Calculated properties

crystal, space group, case, method, remark, result, observed
Mg2Rh2P, No. 127, -, HSE06 hybrid DFT, -, formation energy -0.8 eV/atom, -
TiSi4C5, No. 156, -, vdW-DF-cx, -, volume 11 Å³/atom, -
GeSb2Se2Te2, No. 166, -2% biaxial strain parallel to (10-10), r2SCAN meta-GGA, -, lowest optical phonon at the zone centre (negative if imaginary) -71.52 cm⁻¹, -
RbSbF6, R-3, -, GW (G0W0@r2SCAN), -, calculated smallest direct gap 10.89 eV, -
RbGaGeCl6, No. 149, -, DFT (PBEsol), -, formation energy -1.3 eV/atom, -
AuAg2In, No. 139, -, MACE-MPA-0 (machine-learned potential), -, lowest optical phonon at the zone centre (negative if imaginary) 65.02 cm⁻¹, -
Ga5P2Sb3, Imm2, -, DFT (PBEsol), -, lowest optical phonon at the zone centre (negative if imaginary) 48.06 cm⁻¹; mean lattice thermal conductivity at 300 K 15.83 W/(m K); mean lattice thermal conductivity at 300 K with a single isotope of each element 16.18 W/(m K), -
SrV2O6, C2/m, -, vdW-DF3-opt2, doubtful: it relaxed to a cell whose proportions differ from the given one's by over 8%, lowest optical phonon at the zone centre (negative if imaginary) 82.41 cm⁻¹, -
PdAgZn2, No. 225, -, r2SCAN meta-GGA, -, volume 15 Å³/atom, -
ZnIn2Te2Se2, No. 5, -, HSE06 hybrid DFT, -, calculated band gap 1.5 eV, -
MgTiF6, Fm-3m, -, DFT (PBEsol), -, volume 14 Å³/atom, -
moissanite-6H (silicon carbide), -, +2.4% biaxial strain parallel to (0001), r2SCAN meta-GGA, -, calculated smallest direct gap 3.533 eV, "unstrained SiC (cubic, F-43m): smallest direct gap 6.0 eV (300 K)"
GeS, P213, -, HSE06 hybrid DFT, -, volume 23 Å³/atom, GeS (Pnma): volume 20.54 Å³/atom (diffraction)
CsK2TlCl4, No. 10, +0.8% biaxial strain parallel to (001), r2SCAN meta-GGA, without LO-TO splitting, highest zone-center phonon frequency 155 cm-1, -
Pd8Ga, No. 139, -, r2SCAN+rVV10, -, volume 15 Å³/atom, -
tetragonal barium peroxide, -, uniaxial [100] strain of -2%, HSE06 hybrid DFT, -, calculated band gap 3.9 eV, -